First-principles data

Zr2TaNbN4 [Cm], 1 + 1 superlattice
functional: DFT-PBEsol
atomic volume: 11 Å³/atom

wurtzite MgSe
functional: DFT (LDA)
atomic volume: 25 Å³/atom

ordered CdS0.5Se0.5 [#115]
functional: DFT-PBE
atomic volume: 28 Å³/atom

PdPtAs4 [#2], 1 + 1 superlattice
functional: DFT-PBE
atomic volume: 21 Å³/atom

ordered Na0.5Li0.5Se [#156]
functional: DFT-PBEsol
atomic volume: 22 Å³/atom

AlGaB2P4 [#156], 2 + 2 superlattice
functional: PET-OMAD-S (machine-learned potential)
atomic volume: 16 Å³/atom

Hf3Ta3Ti2 [Pmmm], 1 + 1 superlattice
functional: DFT (LDA)
remark: doubtful
atomic volume: 18 Å³/atom

ordered Sn0.25Ge0.75Se [#6]
functional: PET-OMat-S (machine-learned potential)
atomic volume: 25 Å³/atom

CuAuAgIn [#123], 2 + 2 superlattice
functional: WC
atomic volume: 17 Å³/atom

InGaAl2P4 [#6], 1 + 1 superlattice
functional: DFT (LDA)
atomic volume: 21 Å³/atom

cubic BaCl2 [Fm-3m]
functional: PET-MAD-S 1.6 (machine-learned potential)
atomic volume: 33 Å³/atom
expt.: volume 32.95 Å³/atom (diffraction)

HgAs2 [I4122]
functional: DFT-PBEsol
atomic volume: 25 Å³/atom

HfScN2 [#129], 2 + 2 superlattice
functional: DFT (LDA)
atomic volume: 11 Å³/atom

Nb2PSbS2 [#8]
functional: PET-OMAD-S (machine-learned potential)
atomic volume: 19 Å³/atom

ScInGa2O6 [#164], 1 + 1 superlattice
functional: WC
atomic volume: 11 Å³/atom

HfGeSi4C6 [#156], 1 + 1 superlattice
functional: GFN1-xTB (tight binding)
atomic volume: 12 Å³/atom

Ni7Sn2Si2 [#156], 4 + 4 superlattice
functional: MACE-MPA-0 (machine-learned potential)
atomic volume: 13 Å³/atom

ZnCdHg2S2Te2 [#156], 2 + 2 superlattice
functional: PET-OMat-S (machine-learned potential)
atomic volume: 30 Å³/atom

TaNbO4F2 [#51], 2 + 2 superlattice
functional: DFT-PBEsol
atomic volume: 15 Å³/atom

NiRuGeSi [#1], 2 + 2 superlattice
functional: MACE-MPA-0 (machine-learned potential)
atomic volume: 13 Å³/atom

ZrSnSSe3 [#156], 2 + 2 superlattice
functional: PBE+D3(BJ)
atomic volume: 24 Å³/atom

Mo4S4Se3Te [#6]
functional: PET-OMAD-S+D3(BJ) (machine-learned potential)
atomic volume: 18 Å³/atom

K4Ag2AsP [#12], 2 + 2 superlattice
functional: DFT-r2SCAN
atomic volume: 29 Å³/atom

Y2Ag2MgSn [P3m1], 1 + 1 superlattice
functional: DFT-r2SCAN
atomic volume: 24 Å³/atom

rutile NbO2 [#136]
functional: MACE-MPA-0 (machine-learned potential)
atomic volume: 12 Å³/atom
expt.: NbO2 (I41/a): volume 11.72 Å³/atom (diffraction)

CeYCu4Si2Ge2 [#99], 1 + 1 superlattice
functional: DFT-PBEsol
atomic volume: 16 Å³/atom

HfTiSiGe [#6]
functional: DFT (LDA)
atomic volume: 16 Å³/atom

In3PSb2 [P3m1]
functional: DFT-PBEsol
atomic volume: 31 Å³/atom

Sc2TaNbO8 [#65], 2 + 2 superlattice
functional: DFT-PBE
atomic volume: 12 Å³/atom

CaLaPbSn5 [#47], 2 + 2 superlattice
functional: PET-OMat-S (machine-learned potential)
atomic volume: 28 Å³/atom

LiAg [#164], 3 + 3 superlattice
functional: DFT-PBEsol
atomic volume: 17 Å³/atom
expt.: LiAg (Pm-3m): volume 15.90 Å³/atom (diffraction)

Ni6FePt [#225], 1 + 1 superlattice
functional: EAM (force field)
atomic volume: 11 Å³/atom